First-principles data

Within DFT (PBEsol), Cd7HgSe6Te2 (Amm2) is found to have an atomic volume of 29.6 Å^3/atom.
Within PBE+D3, Heusler AuCuZn2 (Fm-3m) is found to have an atomic volume of 14.3 Å^3/atom. When it is measured, the volume is 14.38 Å³/atom (diffraction).
PtMoSe$_{2}$Te$_{2}$ (Pm, monoclinic) was studied in vdW-DF-cx, where its atomic volume equals 23.7 Å^3/atom.
Within DFT (PBEsol), ordered Ti$_{0.5}$Zr$_{0.5}$C (P6$_{3}$mc, hexagonal) is found to have an atomic volume of 12.9 Å^3/atom.
Within DFT (PBE), Cs$_{2}$Zn$_{3}$GeAs$_{4}$ (C222, orthorhombic) is found to have an atomic volume of 27.3 Å^3/atom.
Within DFT (PBEsol), HfVRe (Imma) (-1% uniaxial strain along [100]) is found to have an atomic volume of 16.2 Å^3/atom.
Within MACE-MPA-0+D3(BJ) (machine-learned potential), Ba$_{2}$PbTi$_{3}$O$_{9}$ (P4/mmm, tetragonal) is found to have an atomic volume of 12.7 Å^3/atom.
layered lithium cobaltate (R-3m, rhombohedral) (+3% (0001) biaxial strain) was studied in MACE-MPA-0 (machine-learned potential), where its atomic volume equals 8.9 Å^3/atom. When unstrained LiCoO2 (R-3m) is measured, the volume is 8.04 Å³/atom (298 K, diffraction).
CsCl-type AuLi (Pm-3m) was studied in r2SCAN meta-GGA, where its atomic volume equals 14.9 Å^3/atom.
Within DFT (PBEsol), Pb$_{2}$SbNbO$_{6}$ (Amm2, orthorhombic) (biaxially strained by +0.8% in the (001) plane) is found to have an atomic volume of 15.7 Å^3/atom.
Within DFT (PBE), YZnIn (Imma, orthorhombic) (uniaxially strained by +1.5% along [010]) is found to have an atomic volume of 22.6 Å^3/atom.
Within DFT (PBE), SrNaIn2 (Fm-3m) is found to have an atomic volume of 30.6 Å^3/atom.
Within DFT (PBEsol), Cd5SeTe4 (I4/mmm) (-1% uniaxial strain along [110]) is found to have an atomic volume of 26.0 Å^3/atom.
Within PBE+U, K2Fe2O3F2 (C2/m) is found to have an atomic volume of 18.1 Å^3/atom.
ordered Hf$_{0.5}$Zr$_{0.5}$O$_{2}$ (Pc, monoclinic) (uniaxially strained by +2% along [010]) was studied in AM05, where its atomic volume equals 11.2 Å^3/atom.
Within DFT (PBE), Li$_{2}$BiNbO$_{6}$ (R$\bar{3}$, rhombohedral) is found to have an atomic volume of 11.6 Å^3/atom.
Within r2SCAN meta-GGA, YBa2Cu3O7 (Pmmm) (-0.5% biaxial strain in the (001) plane) is found to have an atomic volume of 13.1 Å^3/atom. In the lab, unstrained YBa2Cu3O7 (Pmmm) shows a volume of 13.28 Å³/atom (diffraction).
cubic PbHfO$_{3}$ (Pm$\bar{3}$m, cubic) (initialized in Pm-3m symmetry) was studied in MACE-MPA-0 (machine-learned potential), where its atomic volume equals 14.4 Å^3/atom. In experiments on PbHfO3 (Pbam), the volume is 14.10 Å³/atom (100 K, diffraction).
CaB$_{2}$PtO$_{6}$ (R$\bar{3}$, rhombohedral) (biaxially strained by +1% in the (10$\bar{1}$0) plane) was studied in SCAN, where its atomic volume equals 10.7 Å^3/atom.
Within DFT (PBEsol), Ga$_{2}$AlAs$_{3}$ (P3m1, trigonal) is found to have an atomic volume of 22.8 Å^3/atom.
Cu$_{2}$AuSn (F$\bar{4}$3m, cubic) was studied in r2SCAN meta-GGA, where its atomic volume equals 16.0 Å^3/atom.
AlTaO4 (Pbcn) (+2% uniaxial strain along [010]) was studied in PET-OMat-S (machine-learned potential), where its atomic volume equals 10.4 Å^3/atom. Experimentally, unstrained AlTaO4 (Pbcn) has a volume of 10.06 Å³/atom (diffraction).
Within DFT (PBE), Hf2NbTa2C5 (Imm2) is found to have an atomic volume of 11.7 Å^3/atom.
Within DFT (PBEsol), gray antimony (Sb) (biaxially strained by +1% in the (0001) plane) is found to have an atomic volume of 30.1 Å^3/atom. In the lab, unstrained Sb (R-3m) shows a volume of 30.21 Å³/atom (299 K, diffraction).
Within DFT (PBEsol), Ba$_{2}$TiZrO$_{6}$ (P4/mmm, tetragonal) (uniaxially strained by -2% along [100]) is found to have an atomic volume of 13.4 Å^3/atom.
Pb$_{2}$WTeO$_{8}$ (I$\bar{4}$, tetragonal) was studied in LAK, where its atomic volume equals 15.7 Å^3/atom.
Within rev-vdW-DF2, Sn$_{8}$C$_{7}$Ge (P3m1, trigonal) (biaxially strained by +1.6% in the (0001) plane) is found to have an atomic volume of 18.0 Å^3/atom.
La$_{2}$SnN$_{2}$S$_{2}$ (P$\bar{6}$m2, hexagonal) (at a pressure of 1 GPa) was studied in PET-OMAD-S (machine-learned potential), where its atomic volume equals 19.9 Å^3/atom.
Within DFT (PBE), Mg$_{2}$CdZn$_{3}$O$_{6}$ (P3m1, trigonal) is found to have an atomic volume of 13.0 Å^3/atom.
brannerite-type ZnV2O6 (C2/m) (-3.6% uniaxial strain along [010]) was studied in DFT (PBEsol), where its atomic volume equals 11.1 Å^3/atom. Experimentally, unstrained ZnV2O6 (C2) has a volume of 11.07 Å³/atom (diffraction).
Cs$_{3}$ScBr$_{6}$ (Fm$\bar{3}$m, cubic) was studied in r2SCAN meta-GGA, where its atomic volume equals 43.6 Å^3/atom.
CdGe$_{2}$I$_{6}$ (P$\bar{3}$m1, trigonal) (biaxially strained by +3% in the (0001) plane) was studied in DFT-LDA, where its atomic volume equals 34.5 Å^3/atom.